Simulation summary

compound, space group, system, functional, remark, result, measured
Hf3NbS8, "R-3m, No. 166", -, rev-vdW-DF2, -, density of electronic states g(E) within roughly 0.4 eV on either side of the Fermi level 0.310 states/eV per atom, -
BaMn2Ge2, I4/mmm, +1% biaxial strain in the (001) plane, DFT-r2SCAN, -, density of electronic states g(E) within roughly 0.2 eV on either side of the Fermi level 0.600 states/eV per atom; spin polarisation near the Fermi level -0.66 %; max. atomic spin moment ms 3.191 μB, "unstrained BaMn2Ge2 (I4/mmm): ordered moment 3.6 μB (for Mn, 2 K, neutron diffraction)"
ordered MnClBr0.5I0.5, "R3m, No. 160", "ε_[0001] = +1%, uniaxial", rev-vdW-DF2, -, magnetic moment 1.67 μB/atom, -
Nb3Mo3SnGe, R3, -, DFT-HSE06, -, B0 220 GPa, -
GaNaSSe, "P3m1, No. 156", -, rev-vdW-DF2, without LO-TO splitting, ω_max(Γ) 278 cm^-1, -
HfPtS6Sn, "P3m1, No. 156", -, SCAN+rVV10, -, harmonic average of the effective mass of holes over crystal directions 1.415 mₑ, -
ordered NaInAs0.75P0.25, "P1, No. 1", -, DFT-r2SCAN, -, mean atomic volume 26.5 Å3/atom, -
Fe3Ni, "P63/mmc, No. 194", at p = 8 GPa, DFT-PBEsol, -, length of lattice vector a 4.835 angstrom; c 3.880 angstrom; ρ_calc 9.566 g/cm3; average nearest-neighbor distance 2.386 angstrom; ⟨d⟩ from the Fe site to its 12 NNs 2.402 angstrom, -
AgGa3AsPSe2, P1, -, DFT-r2SCAN, -, electron band mass 0.09 mₑ, -
ZrHfCu, P4/nmm, -, DFT-PBEsol, -, heat of formation -0.15 eV/atom, -
ordered In0.1Ga0.1Al0.8As0.4P0.6, "Pm, No. 6", biaxially strained by -0.75% in the (001) plane, PET-OMAD-S (machine-learned potential), -, mean atomic volume 21.6 Å3/atom, -
KCu4S3, P4/mmm, +2% biaxial strain in the (001) plane, HSE03, -, mean atomic volume 18.0 Å3/atom, -
CuPt, "C2, No. 5", biaxially strained by -2.4% in the (100) plane, DFT-r2SCAN, -, strain energy per atom 20.12 meV per atom; avg. in-plane stress (+ = tension) -10.21 GPa, -
LiPt3Sb4Sr2, "P-4m2, No. 115", -, DFT-r2SCAN, -, mean atomic volume 23.6 Å3/atom, -
I6InK2Sb, "R3, No. 146", -, PET-OMAD-S (machine-learned potential), -, elastic stiffness c44 3.64 GPa; Poisson's ratio (Voigt–Reuss–Hill average) 0.404; aggregate compressional wave velocity VP 1.854 km/s; shear sound speed (polycrystalline) 0.745 km/s; θD^el 71.15 K, -
Al3Ir2Ru4Ti3, "P-3m1, No. 164", cell parameters taken from Ti3Ru4Ni2Al3, DFT-r2SCAN, -, computed band gap 0.00 eV, -